Crystal; Space group; Method; Result; measured
Tl3MoO4(HTeO3)·2H2O; P1, #1; HSE06; "computed minimum direct energy gap 4.04 eV; computed electronic band gap Eg with SOC included 3.89 eV"; -
YSeCl; Pmmn; HSE06; computed minimum direct energy gap 3.28 eV; -
Pb2CsBr5; Cmmm, #65; HSE06+D3; "computed minimum direct energy gap 2.54 eV; density 5.21 g/cm3; E_compound − E_competing phases 71 meV per atom"; -
ZnMoO3(TeO3); R3; r²SCAN; computed minimum direct energy gap 3.18 eV; -
Tl5K6Rb4Cl15; P4/mmm, #123; HSE06; "computed minimum direct energy gap 4.95 eV; computed electronic band gap Eg with SOC included 4.14 eV"; -
gallium(II) selenide; P-3m1, #164; HSE06+D3; "computed minimum direct energy gap 1.56 eV; density 5.23 g/cm3"; "GaSe (P-6m2): smallest direct gap 2.13 eV (10 K, quoted from Cingolani 1988); GaSe (hexagonal): density 5.03 g/cm³ (300 K)"
LaWN3; Pna21; HSE06; "computed minimum direct energy gap 1.46 eV; computed electronic band gap Eg with SOC included 1.44 eV"; LaWN3 (R3c): smallest direct gap 2.2 eV (powder), band gap 1.2 eV (powder)
MoRbB3O8; P1, #1; HSE06; computed minimum direct energy gap 4.08 eV; -
tellurium pentoxide; P21, #4; HSE06; computed minimum direct energy gap 3.36 eV; -
TiSi5N8; I-4, #82; HSE06; computed minimum direct energy gap 4.15 eV; -
IrCaRbH6; F-43m, #216; r²SCAN; computed minimum direct energy gap 3.47 eV; -
LuCuS2; Pnma; HSE06; computed minimum direct energy gap 2.78 eV; -
LuGaF6; P21/c; r²SCAN; computed minimum direct energy gap 6.78 eV; -
NaCu3Te2; C2/m; HSE06; computed minimum direct energy gap 0.88 eV; -
Li2Si3B2O10; I-42d; HSE06; computed minimum direct energy gap 8.35 eV; -
SrCaCdSb2; Cmc21; HSE06; "computed minimum direct energy gap 1.09 eV; density 5.09 g/cm3"; -
rhombohedral perovskite mercury titanate; R-3c, #167; HSE06; computed minimum direct energy gap 2.79 eV; -
SrBr2; Pca21; r²SCAN; computed minimum direct energy gap 5.15 eV; -
ThPb2Se4; I-42d, #122; HSE06; "computed minimum direct energy gap 2.06 eV; computed electronic band gap Eg with SOC included 1.38 eV"; -
TiThO4; I41/a, #88; HSE06; computed minimum direct energy gap 5.55 eV; -
PtBaCl5; P-4m2, #115; HSE06; computed minimum direct energy gap 0.57 eV; -
CdPt3O6; Cmmm; HSE06; "computed minimum direct energy gap 1.24 eV; density 11.39 g/cm3; E_compound − E_competing phases -58 meV per atom"; -
SrAuTeF; Cmme; r²SCAN+rVV10; computed minimum direct energy gap 1.64 eV; -
Hg3Sb2F12; P-1, #2; HSE06; computed minimum direct energy gap 2.76 eV; -
HgAu3Cs3; P-62m, #189; optB86b-vdW; computed minimum direct energy gap 0.58 eV; -
BaSnGe3O9; P-6c2; HSE06; computed minimum direct energy gap 5.06 eV; -
In3AsSe3; Amm2; r²SCANh; "computed minimum direct energy gap 1.00 eV; density 5.23 g/cm3"; -
vacancy-ordered double perovskite Rb2TiCl6; Fm-3m; HSE06; computed minimum direct energy gap 3.48 eV; -
CsRhSe2O8; P-3, #147; HSE06; computed minimum direct energy gap 3.91 eV; -
orthorhombic indium(II) sulfide; -; r²SCAN+rVV10; computed minimum direct energy gap 2.01 eV; smallest direct gap 2.44 eV (single crystal, 300 K, optical measurements)
BiYO2Cl2; P4/nmm, #129; HSE06; computed minimum direct energy gap 4.62 eV; -
KAsH2; P21, #4; r²SCAN+rVV10; computed minimum direct energy gap 2.25 eV; -